When Mg2Mn3O8 in R-3m (temperature: 300) is calculated with Boltzmann equation in PET-OMat, on a structure that the potential relaxed and DFT didn't, the κC/(κP + κC) at 300 K (phonon BTE, ML potential) is 2.07 %, the 4-phonon scattering normalised by total scattering for heat-transporting modes at 300 K (phonon Boltzmann equation, MLFF) is 3.9 %, the MFP below which phonons contribute 50% of κ_lat at 300 K (ML potential, BTE) is 59.0 nm, the BTE-calculated a-axis lattice thermal conductivity κL at T = 300 K using a machine learning potential (MLP) is 21.91 W/(m K), the MLIP-BTE κl ∥ b at 300 K is 21.91 W/(m K) and the lattice contribution to the c-axis thermal conductivity at 300 K from Boltzmann transport theory with a machine learning potential (MLP) is 13.47 W/(m K). We ran Boltzmann equation in PET-MAD, on a structure that the potential relaxed and DFT didn't on Mg2Ge3O8 in C2/m (temperature: 300) and found that its κC/(κP + κC) at 300 K (phonon BTE, ML potential) is 3.00 %, its 4-phonon scattering normalised by total scattering for heat-transporting modes at 300 K (phonon Boltzmann equation, MLFF) is 2.0 %, its MFP below which phonons contribute 50% of κ_lat at 300 K (ML potential, BTE) is 67.8 nm, its BTE-calculated a-axis lattice thermal conductivity κL at T = 300 K using a machine learning potential (MLP) is 12.05 W/(m K), its MLIP-BTE κl ∥ b at 300 K is 19.69 W/(m K) and its lattice contribution to the c-axis thermal conductivity at 300 K from Boltzmann transport theory with a machine learning potential (MLP) is 23.82 W/(m K). We ran Boltzmann equation in PET-MAD, on a structure that the potential relaxed and DFT didn't on HfPbGe2Te6 in R3 (temperature: 300) and found that its κC/(κP + κC) at 300 K (phonon BTE, ML potential) is 2.00 %, its 4-phonon scattering normalised by total scattering for heat-transporting modes at 300 K (phonon Boltzmann equation, MLFF) is 8.0 %, its MFP below which phonons contribute 50% of κ_lat at 300 K (ML potential, BTE) is 62.1 nm, its BTE-calculated a-axis lattice thermal conductivity κL at T = 300 K using a machine learning potential (MLP) is 3.00 W/(m K), its MLIP-BTE κl ∥ b at 300 K is 3.00 W/(m K) and its lattice contribution to the c-axis thermal conductivity at 300 K from Boltzmann transport theory with a machine learning potential (MLP) is 0.61 W/(m K). We ran Boltzmann equation in PET-MAD, on a structure that the potential relaxed and DFT didn't on Hf2PbBaB4O12 in P-1 (temperature: 300) and found that its κC/(κP + κC) at 300 K (phonon BTE, ML potential) is 36.07 %, its 4-phonon scattering normalised by total scattering for heat-transporting modes at 300 K (phonon Boltzmann equation, MLFF) is 16.1 %, its MFP below which phonons contribute 50% of κ_lat at 300 K (ML potential, BTE) is 2.2 nm, its BTE-calculated a-axis lattice thermal conductivity κL at T = 300 K using a machine learning potential (MLP) is 1.61 W/(m K), its MLIP-BTE κl ∥ b at 300 K is 1.46 W/(m K) and its lattice contribution to the c-axis thermal conductivity at 300 K from Boltzmann transport theory with a machine learning potential (MLP) is 1.01 W/(m K). When TaCrSiO6 in P-31c (temperature: 300) is calculated with Boltzmann equation in PET-OMat, on a structure that the potential relaxed and DFT didn't, the κC/(κP + κC) at 300 K (phonon BTE, ML potential) is 2.18 %, the 4-phonon scattering normalised by total scattering for heat-transporting modes at 300 K (phonon Boltzmann equation, MLFF) is 2.5 %, the MFP below which phonons contribute 50% of κ_lat at 300 K (ML potential, BTE) is 80.5 nm, the BTE-calculated a-axis lattice thermal conductivity κL at T = 300 K using a machine learning potential (MLP) is 18.53 W/(m K), the MLIP-BTE κl ∥ b at 300 K is 18.53 W/(m K) and the lattice contribution to the c-axis thermal conductivity at 300 K from Boltzmann transport theory with a machine learning potential (MLP) is 18.91 W/(m K). We ran Boltzmann equation in PET-OMat, on a structure that the potential relaxed and DFT didn't on Pd4NiO5 in C2/c (temperature: 300) and found that its κC/(κP + κC) at 300 K (phonon BTE, ML potential) is 1.27 %, its 4-phonon scattering normalised by total scattering for heat-transporting modes at 300 K (phonon Boltzmann equation, MLFF) is 11.5 %, its MFP below which phonons contribute 50% of κ_lat at 300 K (ML potential, BTE) is 153.6 nm, its BTE-calculated a-axis lattice thermal conductivity κL at T = 300 K using a machine learning potential (MLP) is 40.52 W/(m K), its MLIP-BTE κl ∥ b at 300 K is 38.05 W/(m K) and its lattice contribution to the c-axis thermal conductivity at 300 K from Boltzmann transport theory with a machine learning potential (MLP) is 39.82 W/(m K). When ScKS2 in R-3m (temperature: 300) is calculated with Boltzmann equation in PET-MAD, on a structure that the potential relaxed and DFT didn't, the κC/(κP + κC) at 300 K (phonon BTE, ML potential) is 2.25 %, the 4-phonon scattering normalised by total scattering for heat-transporting modes at 300 K (phonon Boltzmann equation, MLFF) is 8.8 %, the MFP below which phonons contribute 50% of κ_lat at 300 K (ML potential, BTE) is 12.4 nm, the BTE-calculated a-axis lattice thermal conductivity κL at T = 300 K using a machine learning potential (MLP) is 6.97 W/(m K), the MLIP-BTE κl ∥ b at 300 K is 6.97 W/(m K) and the lattice contribution to the c-axis thermal conductivity at 300 K from Boltzmann transport theory with a machine learning potential (MLP) is 3.91 W/(m K). We ran Boltzmann equation in PET-MAD, on a structure that the potential relaxed and DFT didn't on Be5SeS4 in I-4 (temperature: 300) and found that its κC/(κP + κC) at 300 K (phonon BTE, ML potential) is 0.23 %, its 4-phonon scattering normalised by total scattering for heat-transporting modes at 300 K (phonon Boltzmann equation, MLFF) is 3.4 %, its MFP below which phonons contribute 50% of κ_lat at 300 K (ML potential, BTE) is 277.6 nm, its BTE-calculated a-axis lattice thermal conductivity κL at T = 300 K using a machine learning potential (MLP) is 60.65 W/(m K), its MLIP-BTE κl ∥ b at 300 K is 60.65 W/(m K) and its lattice contribution to the c-axis thermal conductivity at 300 K from Boltzmann transport theory with a machine learning potential (MLP) is 57.06 W/(m K). When CoCuO2 in R-3m (temperature: 300) is calculated with Boltzmann equation in PET-MAD, on a structure that the potential relaxed and DFT didn't, the κC/(κP + κC) at 300 K (phonon BTE, ML potential) is 0.14 %, the 4-phonon scattering normalised by total scattering for heat-transporting modes at 300 K (phonon Boltzmann equation, MLFF) is 10.1 %, the MFP below which phonons contribute 50% of κ_lat at 300 K (ML potential, BTE) is 138.9 nm, the BTE-calculated a-axis lattice thermal conductivity κL at T = 300 K using a machine learning potential (MLP) is 100.94 W/(m K), the MLIP-BTE κl ∥ b at 300 K is 100.94 W/(m K) and the lattice contribution to the c-axis thermal conductivity at 300 K from Boltzmann transport theory with a machine learning potential (MLP) is 108.61 W/(m K). When Cd3MgS4 in P-43m (temperature: 300) is calculated with Boltzmann equation in PET-MAD, on a structure that the potential relaxed and DFT didn't, the κC/(κP + κC) at 300 K (phonon BTE, ML potential) is 2.52 %, the 4-phonon scattering normalised by total scattering for heat-transporting modes at 300 K (phonon Boltzmann equation, MLFF) is 20.0 %, the MFP below which phonons contribute 50% of κ_lat at 300 K (ML potential, BTE) is 134.2 nm, the BTE-calculated a-axis lattice thermal conductivity κL at T = 300 K using a machine learning potential (MLP) is 8.69 W/(m K), the MLIP-BTE κl ∥ b at 300 K is 8.69 W/(m K) and the lattice contribution to the c-axis thermal conductivity at 300 K from Boltzmann transport theory with a machine learning potential (MLP) is 8.69 W/(m K). When PtHfO4 in Cmmm (temperature: 300) is calculated with Boltzmann equation in PET-MAD, on a structure that the potential relaxed and DFT didn't, the κC/(κP + κC) at 300 K (phonon BTE, ML potential) is 0.31 %, the 4-phonon scattering normalised by total scattering for heat-transporting modes at 300 K (phonon Boltzmann equation, MLFF) is 4.5 %, the MFP below which phonons contribute 50% of κ_lat at 300 K (ML potential, BTE) is 106.0 nm, the BTE-calculated a-axis lattice thermal conductivity κL at T = 300 K using a machine learning potential (MLP) is 34.21 W/(m K), the MLIP-BTE κl ∥ b at 300 K is 25.68 W/(m K) and the lattice contribution to the c-axis thermal conductivity at 300 K from Boltzmann transport theory with a machine learning potential (MLP) is 62.10 W/(m K). We ran Boltzmann equation in PET-MAD, on a structure that the potential relaxed and DFT didn't on zircon (ZrSiO4) (temperature: 300) and found that its κC/(κP + κC) at 300 K (phonon BTE, ML potential) is 2.00 %, its 4-phonon scattering normalised by total scattering for heat-transporting modes at 300 K (phonon Boltzmann equation, MLFF) is 4.0 %, its MFP below which phonons contribute 50% of κ_lat at 300 K (ML potential, BTE) is 49.7 nm, its BTE-calculated a-axis lattice thermal conductivity κL at T = 300 K using a machine learning potential (MLP) is 20.23 W/(m K), its MLIP-BTE κl ∥ b at 300 K is 20.23 W/(m K) and its lattice contribution to the c-axis thermal conductivity at 300 K from Boltzmann transport theory with a machine learning potential (MLP) is 29.70 W/(m K). Experimentally, ZrSiO4 (I41/amd) has a thermal conductivity of 0.0401 W/(cm K) (zircon, single crystal, in the basal plane, 318.7 K, natural crystal with some impurity) and a thermal conductivity of 0.0392 W/(cm K) (zircon, single crystal, along c, 318.8 K, natural crystal with some impurity). We ran Boltzmann equation in PET-MAD, on a structure that the potential relaxed and DFT didn't on InLiSi in F-43m (temperature: 300) and found that its κC/(κP + κC) at 300 K (phonon BTE, ML potential) is 0.80 %, its 4-phonon scattering normalised by total scattering for heat-transporting modes at 300 K (phonon Boltzmann equation, MLFF) is 8.3 %, its MFP below which phonons contribute 50% of κ_lat at 300 K (ML potential, BTE) is 109.7 nm, its BTE-calculated a-axis lattice thermal conductivity κL at T = 300 K using a machine learning potential (MLP) is 10.60 W/(m K), its MLIP-BTE κl ∥ b at 300 K is 10.60 W/(m K) and its lattice contribution to the c-axis thermal conductivity at 300 K from Boltzmann transport theory with a machine learning potential (MLP) is 10.60 W/(m K). When ZrIrSb in F-43m (temperature: 300) is calculated with Boltzmann equation in PET-OMAD, on a structure that the potential relaxed and DFT didn't, the κC/(κP + κC) at 300 K (phonon BTE, ML potential) is 0.41 %, the 4-phonon scattering normalised by total scattering for heat-transporting modes at 300 K (phonon Boltzmann equation, MLFF) is 6.2 %, the MFP below which phonons contribute 50% of κ_lat at 300 K (ML potential, BTE) is 46.7 nm, the BTE-calculated a-axis lattice thermal conductivity κL at T = 300 K using a machine learning potential (MLP) is 14.73 W/(m K), the MLIP-BTE κl ∥ b at 300 K is 14.73 W/(m K) and the lattice contribution to the c-axis thermal conductivity at 300 K from Boltzmann transport theory with a machine learning potential (MLP) is 14.73 W/(m K). Experimentally, it has a thermal conductivity of 9.5 W/(m K) (polycrystal, 97% dense, 300 K, laser flash) and a thermal conductivity of 9.3 W/(m K) (polycrystal, 97% dense, 300 K, laser flash). When InZn2PSe2 in P3m1 (temperature: 300) is calculated with Boltzmann equation in PET-MAD, on a structure that the potential relaxed and DFT didn't, the κC/(κP + κC) at 300 K (phonon BTE, ML potential) is 0.53 %, the 4-phonon scattering normalised by total scattering for heat-transporting modes at 300 K (phonon Boltzmann equation, MLFF) is 15.2 %, the MFP below which phonons contribute 50% of κ_lat at 300 K (ML potential, BTE) is 151.9 nm, the BTE-calculated a-axis lattice thermal conductivity κL at T = 300 K using a machine learning potential (MLP) is 15.91 W/(m K), the MLIP-BTE κl ∥ b at 300 K is 15.91 W/(m K) and the lattice contribution to the c-axis thermal conductivity at 300 K from Boltzmann transport theory with a machine learning potential (MLP) is 13.59 W/(m K). When MoAlO3 in R3m (temperature: 300, grain: 20) is calculated with Boltzmann equation in PET-OMat, on a structure that the potential relaxed and DFT didn't, the κC/(κP + κC) at 300 K (phonon BTE, ML potential) is 0.41 %, the 4-phonon scattering normalised by total scattering for heat-transporting modes at 300 K (phonon Boltzmann equation, MLFF) is 2.0 %, the MFP below which phonons contribute 50% of κ_lat at 300 K (ML potential, BTE) is 97.0 nm, the BTE-calculated a-axis lattice thermal conductivity κL at T = 300 K using a machine learning potential (MLP) is 61.36 W/(m K), the MLIP-BTE κl ∥ b at 300 K is 61.36 W/(m K) and the lattice contribution to the c-axis thermal conductivity at 300 K from Boltzmann transport theory with a machine learning potential (MLP) is 37.36 W/(m K).